{"compound": "Mn6AuInC2", "space_group": "P4/mmm", "method": "AM05", "N(E_F) [states/eV per atom]": 0.720, "spin polarization near the Fermi level [%]": -63.66, "highest spin magnetic moment among all atomic sites [Bohr magnetons]": 2.735}
{"compound": "GePt2Si", "space_group": "Pmma", "system": "ε_biax = -1% in the (001) plane", "method": "PBEsol", "volume [Å³ per atom]": 15}
{"compound": "NaPt3Al", "space_group": "P6/mmm", "method": "r2SCAN", "electronic DOS in a window of about ±0.2 eV centered on the Fermi energy [states/eV per atom]": 0.315}
{"compound": "Co2GeP", "space_group": "P-6m2", "method": "PET-OMat-S (machine-learned potential)", "volume [Å³ per atom]": 13}
{"compound": "OS3Zn4", "space_group": "Cm", "system": "ε_biax = +2.4% in the (010) plane", "method": "PBEsol", "longest O–neighbour distance in the first coordination sphere [Å]": 2.118, "strain perpendicular to the (010) plane [%]": -1.986}
{"compound": "GaTe", "system": "sheet", "method": "vdW-DF-cx", "calculated band gap [eV]": 1.6}
{"compound": "GeS2Se2Si", "space_group": "P1", "system": "ordered P1 structure with 58% unlike-atom pairs", "method": "r2SCAN", "remark": "doubtful", "harmonic mean of the directional hole effective masses [mₑ]": 0.701}
{"compound": "wurtzite indium nitride", "space_group": "P63mc", "system": "ε_biax = -1.5% in the (0001) plane", "method": "PET-OMat-S+D3(BJ) (machine-learned potential)", "softest optical mode frequency at q = 0 (negative if unstable) [1/cm]": 78.68}
{"compound": "Ga3PAs2", "space_group": "Imm2", "method": "GFN1-xTB (tight binding)", "compression modulus [GPa]": 60}
{"compound": "Pt3Cu5 intermetallic", "space_group": "P2/m", "method": "SevenNet-0 (machine-learned potential)", "ΔH_f [eV atom⁻¹]": -0.2}
{"compound": "Mg2CdZn3O6 (magnesium cadmium zinc oxide)", "space_group": "Cm", "method": "r2SCAN", "softest optical mode frequency at q = 0 (negative if unstable) [1/cm]": 61.42, "average high-frequency dielectric constant": 3.878, "mean long-wavelength refractive index": 1.969}
{"compound": "HfO8Si3", "space_group": "Immm", "system": "using the GeSi3O8 cell parameters", "method": "PBEsol", "electron band mass [mₑ]": 0.73}
{"compound": "WTa3SSe7", "space_group": "P3m1", "method": "LDA", "calculated band gap [eV]": 0.0}
{"compound": "In3GaS4 (indium gallium sulfide)", "space_group": "P3m1", "method": "PET-OMat-S+D3(BJ) (machine-learned potential)", "volume [Å³ per atom]": 25}
{"compound": "FePdB2 (iron palladium boride)", "space_group": "Pmc21", "method": "PBEsol", "remark": "doubtful", "electronic DOS in a window of about ±0.2 eV centered on the Fermi energy [states/eV per atom]": 0.301}
{"compound": "SnSi3O8", "space_group": "Pmmm", "system": "-2% biaxial strain in the (001) plane", "method": "rigid-ion Morse (force field)", "volume [Å³ per atom]": 9}
{"compound": "Al3LaO12Sr3Ta", "space_group": "Amm2", "method": "PBEsol", "lattice parameter a [Å]": 3.879, "unit cell dimension b [Å]": 10.83, "unit-cell edge length c [Å]": 10.87, "ρ_calc [g/cm3]": 6.224, "mean NN distance [Å]": 2.043}
{"compound": "CdAu2Sn intermetallic", "space_group": "F-43m", "method": "PBEsol", "ρ_calc [g/cm3]": 12.99, "mean NN distance [Å]": 2.960, "lattice parameter a [Å]": 6.836, "average distance from the Au site to its 8 nearest neighbors [Å]": 2.960}
{"compound": "GeO6Si2", "space_group": "C2", "system": "ε_biax = +1% in the (100) plane", "method": "AM05", "electron band mass [mₑ]": 0.56}
{"compound": "anatase titanium dioxide", "space_group": "I41/amd", "system": "-1.5% [001] uniaxial strain", "measured": "unstrained TiO2 (I41/amd): volume 12.01 Å³/atom (diffraction)", "method": "PET-OMat-S (machine-learned potential)", "volume [Å³ per atom]": 12}
{"compound": "Pd4Au3Ag2Sn3 intermetallic", "space_group": "P-3m1", "system": "(11-20)-plane biaxial strain: +2.4%, cell clamped out of plane", "method": "rev-vdW-DF2", "electronic DOS in a window of about ±0.4 eV centered on the Fermi energy [states/eV per atom]": 0.420}
{"compound": "Au2Ga2SeTe3", "space_group": "Fmm2", "method": "PBEsol", "ΔH_f [eV atom⁻¹]": 0.0}
{"compound": "Ni3Ag3In2 intermetallic", "space_group": "R3m", "system": "at a pressure of 3 GPa", "method": "r2SCAN", "electronic DOS in a window of about ±0.2 eV centered on the Fermi energy [states/eV per atom]": 0.577}
{"compound": "SbScSeTe2", "system": "2D form, using the AsSbSeTe2 cell parameters", "method": "MACE-MPA-0 (machine-learned potential)", "softest optical mode frequency at q = 0 (negative if unstable) [1/cm]": 36.22}
{"compound": "hexagonal samarium oxide", "space_group": "P-3m1", "measured": "a = 3.778, c = 5.94 Å (A-type, Zr-stabilised, not pure Sm2O3); Sm2O3 (phase not stated): density 7.43 g/cm³ (approximate)", "method": "PBEsol", "ρ_calc [g/cm3]": 8.260, "mean NN distance [Å]": 2.319, "lattice parameter a [Å]": 3.748, "unit-cell edge length c [Å]": 5.764, "average distance from the Sm site to its 7 nearest neighbors [Å]": 2.404}
{"compound": "ZrP2S6", "space_group": "Fdd2", "system": "-1.2% biaxial strain in the (100) plane", "method": "PBEsol", "lattice parameter a [Å]": 7.977, "unit cell dimension b [Å]": 11.39, "unit-cell edge length c [Å]": 21.58, "ρ_calc [g/cm3]": 2.342, "mean NN distance [Å]": 2.082, "minimum first-shell coordination distance d_min of Zr [Å]": 2.540}
{"compound": "ZrNi4Zn intermetallic", "space_group": "F-43m", "system": "ε_biax = -0.8% in the (110) plane", "method": "PBEsol", "ρ_calc [g/cm3]": 8.787, "mean NN distance [Å]": 2.470, "minimum first-shell coordination distance d_min of Ni [Å]": 2.331, "longest Ni–neighbour distance in the first coordination sphere [Å]": 2.395, "strain perpendicular to the (110) plane [%]": 0.707}
{"compound": "AsSb", "space_group": "P4/mmm", "measured": "AsSb (R-3m): volume 25.35 Å³/atom (diffraction)", "method": "r2SCAN+rVV10", "volume [Å³ per atom]": 25}
{"compound": "Nb2Re2Se7Te", "space_group": "Pm", "system": "ε_biax = -3% in the (001) plane", "method": "PBE+D3(BJ)", "longest Se–neighbour distance in the first coordination sphere [Å]": 2.585, "strain perpendicular to the (001) plane [%]": 1.502}
{"compound": "HgBa2CoO4 (mercury barium cobalt oxide)", "space_group": "P4/mmm", "method": "PBEsol", "electronic DOS in a window of about ±0.2 eV centered on the Fermi energy [states/eV per atom]": 0.358, "spin polarization near the Fermi level [%]": -51.40, "highest spin magnetic moment among all atomic sites [Bohr magnetons]": 1.599}
{"compound": "C2GeSi2Sn", "space_group": "P3m1", "method": "rSCAN", "remark": "doubtful: it includes the strain energy of another functional's geometry", "ΔH_f [eV atom⁻¹]": 0.4}
{"compound": "AsGa3P2", "space_group": "Cc", "method": "PBEsol", "ΔH_f [eV atom⁻¹]": -0.4}